A 2D slab of ReAg2Cl6 [R-3, rhombohedral] (1 layer) was studied in SevenNet-l3i5 (machine-learned potential) (remark: doubtful: it includes the strain energy of another functional's geometry), where its energy of formation equals -0.59 eV per atom.
Zn2InAl2GaO8 [Cm, monoclinic] was studied in r2SCAN (remark: doubtful: it includes the strain energy of another functional's geometry), where its energy of formation equals -2.26 eV per atom.
Mg2CdZnO4 [P4/mmm, tetragonal] was studied in MACE-MPA-0 (machine-learned potential), where its energy of formation equals -1.96 eV per atom.
Within LDA, a sheet of TiSn2Se6 [C2/m] (1 layer) (remark: doubtful: it includes the strain energy of another functional's geometry) is found to have an energy of formation of -0.50 eV per atom.
A 2D slab of HfSnS2Se2 [Pm, monoclinic] (1 layer) was studied in PET-OMat-S+D3(BJ) (machine-learned potential), where its energy of formation equals -0.85 eV per atom.
Within PW91, Ge7SnSi2 [Imm2] (remark: doubtful: it includes the strain energy of another functional's geometry) is found to have an energy of formation of 0.06 eV per atom.
Fe3NiB2 [Fmm2, orthorhombic] was studied in PET-OMat-S (machine-learned potential), where its energy of formation equals -0.27 eV per atom.
Within MACE-MPA-0 (machine-learned potential), HfTiSi2O8 [I-4m2, tetragonal] is found to have an energy of formation of -3.13 eV per atom.
In the lab, ScAg (Pm-3m) shows a formation enthalpy of -52.5 kJ/mol, or -0.272 eV/atom. CsCl-type ScAg was studied in rev-vdW-DF2 (remark: doubtful: it includes the strain energy of another functional's geometry), where its energy of formation equals -0.30 eV per atom.
Within optB88-vdW, Ti12AlIn3N4 [Im-3m, cubic] (remark: doubtful: it includes the strain energy of another functional's geometry) is found to have an energy of formation of -0.99 eV per atom.
TiGe2O6 [C2, monoclinic] was studied in r2SCAN, where its energy of formation equals -2.27 eV per atom.
Measurements on CdSe (α, P63mc) find a formation enthalpy of -141.9 kJ/mol (298.15 K, from vapour pressure at 813-1013 K, Knudsen effusion). Within PBE+D4, zinc-blende cadmium selenide is found to have an energy of formation of -0.55 eV per atom.